Calculations on Mg3CdO4 (Cmmm) (at 10 GPa) with r²SCAN yield a volume per atom of 9.8 A^3/atom.
Calculations on Zn5Se3STe (Cm) (-1% isotropic strain within the (001) plane) with PBEsol yield a calculated minimum direct energy gap of 0.903 eV.
Calculations on AlB2-type YSi2 ([0001] axis strained uniaxially by +0.8%) with TPSS yield a DOS near E_F (about ±0.2 eV) of 0.569 states/eV per atom and a ⟨v_F⟩ of 7.167 10⁵ m/s.
With SCAN, we obtain for NbVC (R3m) a volume per atom of 12.7 A^3/atom.
Calculations on TlNaTeSe4 (Cm) with PBEsol yield a Hill shear modulus of 9.35 GPa, a Young's modulus (Voigt–Reuss–Hill average) of 25.10 GPa, a Hill-averaged Poisson ratio of 0.343, a speed of sound (longitudinal, polycrystalline) of 2.580 km/s and an aggregate shear-wave velocity V_S of 1.262 km/s.
With PBEsol, we obtain for CuRh2Ir2 (Cm) a bulk modulus of 303 GPa.
Calculations on In2GaAlP3Sb (Cm) (-2% biaxial strain in the (001) plane) with r²SCAN yield a lowest optical phonon frequency at Γ (imaginary shown as negative) of 59.70 cm-1.
Calculations on CaNaP (F-43m) with MS0 yield an E_form of -0.93 eV per atom.
With r²SCAN, we obtain for ScTiAu4Al2 (P4/mmm) (remark: without LO-TO splitting) a maximum zone-center phonon frequency (no LO-TO splitting) of 270 cm-1.
With AM05, we obtain for AlWS3O (P-1) a DOS near E_F (about ±0.4 eV) of 0.339 states/eV per atom.
With WC, we obtain for Pd5Ti3 (P4/mmm) (+3% isotropic strain within the (001) plane) a DOS near E_F (about ±0.2 eV) of 0.659 states/eV per atom.
Calculations on SnPb2MgSeS3 (Pm) with PBEsol yield an E_form of -0.71 eV per atom.
Calculations on orthorhombic ZrSrO3 (Pnma) (sheared by +2.25% between the [010] and [100] axes) with PBEsol yield a low-frequency dielectric constant of 37.7. Experimentally, unstrained ZrSrO3 (Pnma) has a static permittivity of 38 (ceramic, 293 K).
With HSEsol, we obtain for MnFr2I2Cl4 (I4/mmm) (biaxially strained by +1% in the (001) plane, cell otherwise fixed) a calculated energy band gap of 0.86 eV.
With PBEsol, we obtain for Ge3Si6C (R3m) a DOS near E_F (about ±0.2 eV) of 0.100 states/eV per atom.
With r²SCAN, we obtain for LaFe2Si2 (I4/mmm) a DOS near E_F (about ±0.2 eV) of 0.588 states/eV per atom.
With r²SCAN+D3(BJ), we obtain for Ta2WS5Te (P3m1) a volume per atom of 19.9 A^3/atom.
With r²SCAN, we obtain for Ni2TaSi2 (I4/mmm) a basal-plane ρ_e-ph at 300 K of 28.80 micro-ohm cm, a c-axis resistivity due to electron-phonon scattering at 300 K of 20.71 micro-ohm cm, a dimensionless electron–phonon coupling λ_el-ph of 0.349 and an electronic mean free path at T = 300 K of 5.879 nm.
With r²SCAN, we obtain for LiIrS2 (P63/mmc) a m_e* of 0.45 m_0.
With mBEEF, we obtain for Al4IrCuTa4 (Amm2) a DOS near E_F (about ±0.2 eV) of 0.486 states/eV per atom.
Calculations on Pb4MgSSe4 (R3m) with r²SCAN yield a calculated energy band gap of 0.97 eV.
With r²SCAN, we obtain for MgTe (P42/mnm) a low-frequency dielectric constant of 7.1. In the lab, MgTe (β, wurtzite, P63mc) shows a static permittivity of 6.1.
Calculations on Ga2SbS4 (I4/m) with HSE06 yield an elastic constant C44 of 4.06 GPa, a Hill-averaged Poisson ratio of 0.209, a speed of sound (longitudinal, polycrystalline) of 2.916 km/s, an aggregate shear-wave velocity V_S of 1.768 km/s and a Debye temperature from elastic wave velocities of 200.8 K.
Calculations on AgCuF6 (P312) (+3.6% shear strain between [11-20] and [1-100]) with HISS yield a magnetic moment per atom of 0.00 Bohr magnetons per atom.
With TPSSh, we obtain for Zn3HgSe2Te2 (P3m1) ([11-20] axis strained uniaxially by +1.5%) a calculated minimum direct energy gap of 0.411 eV.
Calculations on SnAu2Ba (R-3m) with r²SCAN+SOC yield a volume per atom of 27.7 A^3/atom.
Calculations on NiLa2C2 (I4/mmm) with PBEsol yield a volume per atom of 18.1 A^3/atom.
Calculations on Cd4S2SeTe (Cm) with Stillinger-Weber (force field) (remark: without LO-TO splitting) yield a maximum zone-center phonon frequency (no LO-TO splitting) of 361 cm-1.
With r²SCAN, we obtain for Ca2Sr6N4Se (R3m) (+1.6% isotropic strain within the (0001) plane) a calculated minimum direct energy gap of 0.565 eV.
With r²SCAN, we obtain for ordered Zr0.25Ti0.75Si (Cm) ([100] axis strained uniaxially by -2%) (remark: without LO-TO splitting) a maximum zone-center phonon frequency (no LO-TO splitting) of 469 cm-1.
With TASK, we obtain for α-MoTe2 ([1-100] axis strained uniaxially by +0.75%) a calculated minimum direct energy gap of 1.124 eV. As measured, unstrained MoTe2 (P63/mmc) has a smallest direct gap of 1.06 eV (spectroscopic ellipsometry).
With r²SCAN, we obtain for Sr2BaGa (P4mm) (remark: without LO-TO splitting) a maximum zone-center phonon frequency (no LO-TO splitting) of 114 cm-1.